Calculated properties

| compound | symmetry | system | functional | remark | volume [Å3/atom] | measured |
|---|---|---|---|---|---|---|
| YPt2Al3 | P6/mmm, no. 191 | - | r²SCAN+SOC | - | 17.4 | - |
| Mg3TiIr4 | P4/mmm, no. 123 | - | SevenNet-0 (machine-learned potential) | - | 15.4 | - |
| Fr2Cs3HBr4 | Cm | - | optPBE-vdW | - | 47.4 | - |
| Mg3Pt2AuGa3 | P-62m, no. 189 | - | r²SCAN+SOC | - | 17.3 | - |
| TaNbSi3C5 | P3m1, no. 156 | at 3 GPa | LDA | - | 11.4 | - |
| TiP-type ZrAs | P63/mmc, no. 194 | at 10 GPa | LDA | - | 18.3 | ZrAs (P63/mmc) at ambient pressure: volume 20.16 Å³/atom (diffraction) |
| KRhS2 | P-3m1, no. 164 | - | WC | - | 19.9 | - |
| MgRuCuSn | F-43m, no. 216 | - | HSE | - | 15.6 | - |
| KRbAl2Te4 | P2/m | - | GGA-PBEsol | - | 35.7 | - |
| ScS | P63/mmc, no. 194 | - | PET-OMAD-S (machine-learned potential) | - | 17.4 | ScS (Fm-3m): volume 17.23 Å³/atom (diffraction) |
| Ta5Ru | Cmmm, no. 65 | +4.5% uniaxial strain along [100] | GGA-PBEsol | - | 17.1 | - |
| Pt2PdAl | Fmmm, no. 69 | - | MACE-MPA-0 (machine-learned potential) | - | 15.1 | - |
| CaSb2HfO6 | R3, no. 146 | - | TM | - | 15.8 | - |
| HfPdGe2 | P4/mmm | - | r²SCAN | - | 16.7 | - |
| CuInSe2 | P-4m2, no. 115 | -3% biaxial strain in the (001) plane | LDA | - | 23.6 | unstrained CuInSe2 (I-42d): volume 24.24 Å³/atom (diffraction) |
| Sb6WO12 | R-3, no. 148 | - | GGA-PBEsol | doubtful: two programs disagree under PBEsol | 15.4 | - |
| Mg6Bi2N | Fm-3m, no. 225 | - | r²SCAN+SOC | - | 20.4 | - |
| Cs2PbCl2At2 | I4/mmm, no. 139 | at 1.5 GPa | rev-vdW-DF2 | - | 41.0 | - |
| ScTiP2 | R-3m, no. 166 | at 15 GPa | GGA-PBEsol | - | 14.8 | - |
| CuNiGe3O8 | Cm, no. 8 | - | HSE | - | 10.3 | - |
| Pt3Cd | P4/mmm, no. 123 | - | BEEF-vdW | - | 16.9 | - |
| ordered Hf0.5Zr0.5SeTe | C2/m, no. 12 | -2.4% biaxial strain in the (100) plane | r²SCAN+D3(BJ) | - | 27.5 | - |
| K2BeGeTe4 | I-4, no. 82 | +1% biaxial strain in the (001) plane | r²SCAN | - | 34.1 | - |
| SiGeN2O | P1, no. 1 | +1.5% biaxial strain in the (001) plane | r²SCAN | - | 12.5 | - |